[LDA+U] Li2NiW2O8 in P-1, -1% biaxial strain in the (010) plane: largest spin moment on one atom = 1.770 μB [expt.: unstrained Li2NiW2O8 (triclinic, P-1): ordered moment 1.8 μB (for Ni, 1.5 K, neutron powder diffraction)]
[DFT (PBEsol)] diaboleite (H₄Pb₂CuO₄Cl₂), -2% (001) biaxial strain: strain normal to the (001) plane = 1.675 %
[AM05] cubic AgTaO₃: volume = 12.3 Å³ per atom [expt.: AgTaO3 (R3c): volume 12.10 Å³/atom (diffraction)]
[PW91] C15 NaAu₂, at 2.5 gigapascals: volume = 20.4 Å³ per atom [expt.: NaAu2 (Fd-3m) at ambient pressure: volume 20.16 Å³/atom (diffraction)]
[r2SCAN meta-GGA] Zn₂SnGeO₆ in R3 (remark: doubtful): hole mass (harmonic mean over directions) = 2.502 m_e
[DFT (PBE)] LaLuO3 in P3m1, +1.6% uniaxial strain along [0001]: computed band gap = 4.19 eV [expt.: LaLuO3 (Pnma): optical gap 5.6 eV (at an unstated temperature, on a single crystal)]
[r2SCAN meta-GGA] V₂Nb₃Ta₂C₇ in R3m, uniaxial strain ∥ [0001]: -1%: computed band gap = 0.00 eV
[r2SCAN meta-GGA] Sc₃CdB in Pm3̄m, at 6 gigapascals: lattice constant a = 4.600 Å, density = 4.403 g/cm³, mean distance to the nearest neighbour = 2.491 Å, mean distance from the Cd site to its 12 nearest neighbours = 3.253 Å
[MACE-MPA-0+D3(BJ) (machine-learned potential)] Ta₂O₅ in Pmmn: volume = 14.1 Å³ per atom [expt.: Ta2O5 (Pmmm): volume 12.73 Å³/atom (diffraction)]
[DFT (PBEsol)] ordered Ge₀.₀₆₂₅Si₀.₉₃₇₅ in P3m1, shear strain of +3.6% between the [0001] and [112̄0] directions: energy relative to the unstrained cell = 3.812 meV/atom, shear stress = 1.678 GPa
[DFT (PBEsol)] NbMo3N4 in P-3m1: density of states within about 0.4 eV of the Fermi level = 0.449 states/eV per atom
[rev-vdW-DF2] Ta₅VN₆ in P6̄, uniaxial strain ∥ [11̄00]: +1%: computed band gap = 0.00 eV
[DFT (PBEsol)] ordered PbS₀.₅Se₀.₅ in C2/c (remark: doubtful: the gap is so narrow that the bands may be crossed or inverted): computed band gap = 0.10 eV [expt.: PbS0.5Se0.5 (alloy, Fm-3m): band gap 0.33 eV (300 K)]
[DFT (PBE)] BeSO4 in I-4, at 2 GPa: lattice constant a = 4.476 Å, lattice constant c = 6.947 Å, density = 2.507 g/cm³, mean distance to the nearest neighbour = 1.505 Å, shortest distance from S to its first shell of neighbours = 1.481 Å, longest distance from S to its first shell of neighbours = 1.481 Å [expt.: BeSO4 (I-4) at ambient pressure: a = 4.49, c = 6.9 Å (diffraction); BeSO4 (tetragonal, I-4) at ambient pressure: density 2.443 g/cm³]
[GFN1-xTB (tight binding)] ZrMoS₄ in P6̄m2, +1% (0001) biaxial strain (remark: doubtful: it relaxed to a cell whose proportions differ from the given one's by over 8%): energy relative to the unstrained cell = 2.117 meV/atom, mean in-plane stress, positive in tension = 1.680 GPa
[SevenNet-l3i5 (machine-learned potential)] Mn3AuZn2 in P-3m1: shear modulus (Hill average) = 26.47 GPa, Young's modulus (Hill average) = 73.53 GPa, elastic constant C11 = 169.2 GPa, elastic constant C12 = 89.83 GPa, elastic constant C13 = 69.11 GPa, elastic constant C33 = 200.0 GPa
[DFT (PBEsol)] CrNiAs in P6̄2m (remark: doubtful): density of states within about 0.2 eV of the Fermi level = 0.554 states/eV per atom, spin polarisation near the Fermi level = 49.31 %
[DFT (PBEsol)] CoNiCu in C2, -4.5% (010) biaxial strain: density of states within about 0.2 eV of the Fermi level = 1.134 states/eV per atom, spin polarisation near the Fermi level = -71.92 %, largest spin moment on one atom = 1.566 μB, mean in-plane stress, positive in tension = -18.00 GPa
[DFT (PBEsol)] HfSi₂O₆ in C222, at 4 gigapascals: mean electron effective mass = 0.56 electron masses
[r2SCAN meta-GGA] PtNi2 in P-3m1: net magnetic moment = 0.60 μB per atom
[HSE06@PBE] InSbS₃, sheet: computed smallest direct gap = 2.017 eV
[DFT (PBEsol)] Sr2ZrPbO6 in Fm-3m, on the lattice of Ba2ZrPbO6: mean distance to the nearest neighbour = 2.262 Å, mean distance from the Sr site to its 12 nearest neighbours = 2.985 Å
[DFT (PBE)] K₂ZrWO₆ in P4/mmm, -2.4% (100) biaxial strain: volume = 13.0 Å³ per atom
[MACE-MPA-0 (machine-learned potential)] Nb₂RuAg in P4/mmm: shear modulus (Hill average) = 55.42 GPa, Young's modulus (Hill average) = 147.5 GPa, elastic constant C11 = 235.2 GPa, elastic constant C12 = 104.4 GPa, elastic constant C13 = 108.5 GPa, elastic constant C33 = 200.5 GPa
[r2SCAN meta-GGA] Fe₃CoPtNi in P4mm, +1% (001) biaxial strain: net magnetic moment = 1.99 μB per atom
[DFT (PBEsol)] WRhCd₂ in Fm3̄m: density of states within about 0.2 eV of the Fermi level = 1.914 states/eV per atom, mean Fermi velocity = 1.578 10⁵ m/s
[DFT (PBE)] ZrSi in Cmmm: density of states within about 0.2 eV of the Fermi level = 0.490 states/eV per atom
[rVV10] ordered WTe₁.₅S₀.₅, sheet, ε_biax = +3% in plane: computed smallest direct gap = 0.984 eV
[DFT (PBEsol)] pyrite-type PtP₂ (remark: without LO-TO splitting): highest zone-center phonon frequency = 494 cm⁻¹
[PET-OMat-S (machine-learned potential)] Pb₃C₂Ge in P3m1: shear modulus (Hill average) = 18.71 GPa, Young's modulus (Hill average) = 50.24 GPa, elastic constant C11 = 78.09 GPa, elastic constant C12 = 31.18 GPa, elastic constant C13 = 46.35 GPa, elastic constant C33 = 77.25 GPa
[HSE06@PBE] NaO₄I in I4₁/a: computed smallest direct gap = 4.026 eV
[RPBE] B1 LiBr: formation energy = -1.52 eV per atom [expt.: formation enthalpy -83.7 kcal/mol (single crystal, 298 K)]